DFT results

γ-gallium monoselenide (R3m, rhombohedral), pressurized to 4.5 GPa by rev-vdW-DF2 -> calculated electronic band gap 0.58 eV [measured: GaSe (R3m) at ambient pressure: band gap = 2.0 eV]
NdCuSn3 (I4mm, tetragonal) by r2SCAN meta-GGA (remark: not the ground state) -> heat of formation -0.33 eV atom⁻¹
Sc2Ti2O7 (Fd-3m) by rigid-ion Morse (force field) -> V/N 11.1 Å³ per atom
BaZnGe2O6 (R-3) by WC -> elastic stiffness coefficient c33 192.2 GPa, elastic stiffness coefficient c44 20.52 GPa, ν (Hill average) 0.307, polycrystalline longitudinal sound velocity 5.752 km s⁻¹, shear sound speed (polycrystalline) 3.036 km s⁻¹, θD from the mean sound velocity 415.8 K
YZnAl4 (F-43m, cubic) by r2SCAN meta-GGA -> electronic density of states near the Fermi level (within about 0.2 eV) 0.628 states/eV per atom
Cr2HfTaC2N2 (C2/m, monoclinic) by HSE06 hybrid DFT -> V/N 10.3 Å³ per atom
ordered ZnS0.75Te0.25 (Pm, monoclinic) by r2SCAN meta-GGA (remark: without LO-TO splitting) -> highest phonon wavenumber at q = 0 (without LO–TO splitting) 321 1/cm
FeCo5 (Cmmm, orthorhombic) by r2SCAN meta-GGA -> V/N 11.0 Å³ per atom
ScInAlN3 (P3m1, trigonal) by SevenNet-l3i5 (machine-learned potential) -> lowest zone-center optical phonon frequency (negative if imaginary) 58.18 1/cm
RbMgAgTe2 (I-4m2) by DD-RSH-CAM -> calculated electronic band gap 2.81 eV
Ga6PSb5 (Pmmm, orthorhombic), constrained to the In6PSb5 lattice by GGA-PBEsol -> nearest-neighbor distance averaged over all atoms 2.939 Å, mean distance between the Ga site and its first-shell neighbors 3.197 Å
WOBr4 (I4) by B3PW91 -> calculated direct band gap 2.137 eV
PbTi2HfO6 (Fm-3m, cubic), pressurized to 8 GPa by GGA-PBEsol (remark: doubtful) -> electronic density of states near the Fermi level (within about 0.2 eV) 0.444 states/eV per atom, highest spin magnetic moment among all atomic sites 0.590 Bohr magnetons
Ru6BSi2 (P-62m, hexagonal) by HSE06 hybrid DFT (remark: without LO-TO splitting) -> highest phonon wavenumber at q = 0 (without LO–TO splitting) 628 1/cm
Sr2FeTaO6 (P4/mmm), +2% biaxial strain in the (001) plane by r2SCAN meta-GGA -> electronic density of states near the Fermi level (within about 0.2 eV) 0.116 states/eV per atom, near-EF spin polarization -60.18 %, highest spin magnetic moment among all atomic sites 4.090 Bohr magnetons, ΔE vs. the undeformed cell 10.48 meV per atom, ⟨σ∥⟩ (tension positive) 6.505 GPa
ordered Ba0.25Ca0.75O (Cmmm, orthorhombic) by GGA-PBEsol -> bulk modulus B0 101 GPa
YBiO4 (I41/amd) by WC -> calculated direct band gap 0.958 eV
Pt8Li (I4/mmm, tetragonal) by MACE-MPA-0 (machine-learned potential) -> bulk modulus B0 219 GPa
TiGe3 (Cmcm, orthorhombic) by PET-MAD-S 1.6 (machine-learned potential) -> heat of formation -0.16 eV atom⁻¹
Sc3Ga2Al2N7 (R3m), +2.4% uniaxial strain along [11-20], other dimensions held by r2SCAN meta-GGA (remark: doubtful) -> conduction-band effective mass 0.44 m_0
CeCdPO (R-3m, rhombohedral) by GGA-PBEsol -> net magnetization 0.25 μ_B/atom
WMoS3Se, sheet by mTASK (remark: doubtful) -> VBM depth below vacuum 5.86 eV
MgMn4Se2Te3 (I-4m2, tetragonal), FM ordering by GGA-PBEsol -> heat of formation -0.17 eV atom⁻¹
Ge6Se5Te (C2/m, monoclinic), under uniaxial strain of -1.5% in the [100] direction by PET-MAD-S 1.6 (machine-learned potential) -> V/N 23.6 Å³ per atom
W2Mo2NbCrC6 (Cm, monoclinic), -2.4% isotropic strain within the (001) plane by r2SCAN meta-GGA -> unit-cell edge length a 5.680 Å, lattice constant b 5.482 Å, lattice parameter c 7.792 Å, theoretical density 10.81 g/cm3, nearest-neighbor distance averaged over all atoms 2.139 Å, shortest center-to-vertex distance in the W coordination polyhedron 2.154 Å
Rb2Si3Te5 (C2/m) by r2SCAN meta-GGA -> V/N 35.2 Å³ per atom
La9Ru2Sn3 (P-3m1, trigonal) by PET-OMat-S (machine-learned potential) (remark: without LO-TO splitting) -> highest phonon wavenumber at q = 0 (without LO–TO splitting) 182 1/cm
epsilon-trinickel nitride by HISS -> electronic density of states near the Fermi level (within about 0.2 eV) 0.308 states/eV per atom
Lu2OS2 (P21/c), at 2.5 GPa by HSE06 hybrid DFT -> calculated electronic band gap 3.76 eV
KAt (P63/mmc) by r2SCAN meta-GGA -> energy difference ΔE vs. the rock salt (B1) structure 67.62 meV per atom
ordered Ta0.5Nb0.5Co2 (P-3m1, trigonal), ordering with P-3m1 symmetry, 38% of pairs unlike by HSE06 hybrid DFT (remark: doubtful: it includes the strain energy of another functional's geometry) -> heat of formation -0.07 eV atom⁻¹
C4H10N2O2 (Pnma, orthorhombic), +1.6% isotropic strain within the (100) plane by HSE06+D3 -> maximum first-shell bond length around oxygen 1.263 Å, out-of-plane strain ε⊥ for the (100) orientation -1.259 %